- Be1 Li1 N1 (100) (space group Cmce): r²SCAN VBM depth below vacuum 3.0 eV
- Al1 In1 Mg1 S4 (110) (space group P4₁22): r²SCAN+rVV10 VBM depth below vacuum 6.0 eV
- Sn7Nb12O44 (space group P-1), (010) surface: r²SCAN VBM depth below vacuum 8.1 eV
- Ba1 La2 O4 (01-15) (space group R-3m): r²SCAN+rVV10 VBM depth below vacuum 4.4 eV
- GeS2 (space group I-42d), (110) surface: r²SCAN VBM depth below vacuum 6.7 eV
- As4 Ba3 Cu6 Mg6 P8 Sr6 (001) (space group C2/m): r²SCAN VBM depth below vacuum 2.9 eV
- AuScS2 (space group R-3m), (01-12) surface: r²SCAN VBM depth below vacuum 5.9 eV
- alpha-germanium monoselenide (100) (space group Pnma): r²SCAN+rVV10 VBM depth below vacuum 5.0 eV; vs measured: ionisation energy = 5.12 eV (orthorhombic layered, (100) face, UPS)
- columbite-type stannic oxide (110): r²SCAN+rVV10 VBM depth below vacuum 7.5 eV; vs measured: SnO2 (P42/mnm): ionisation energy = 7.9 eV (valence band maximum relative to vacuum)
- monazite-type lanthanum vanadate (011): r²SCAN VBM depth below vacuum 7.3 eV
- Bi1 K1 Na2 Te3 (100) (space group P2₁3): r²SCAN VBM depth below vacuum 4.9 eV
- bytízite (Cu₃SbSe₃), (100) face: r²SCAN+rVV10 VBM depth below vacuum 5.0 eV
- tetrarooseveltite (bismuth(III) arsenate), (101) face: r²SCAN VBM depth below vacuum 6.6 eV
- silicon carbide (SiC) (space group P4₂/mnm), (100) face: r²SCAN VBM depth below vacuum 5.5 eV; vs measured: SiC (cubic, F-43m): ionisation energy = 7 eV (photoemission threshold)
- Ac1 N3 W1 (11-20) (space group R3c): r²SCAN+rVV10 VBM depth below vacuum 5.1 eV
- AlTe3 (space group P-3m1), (0001) surface: r²SCAN+D4 VBM depth below vacuum 4.5 eV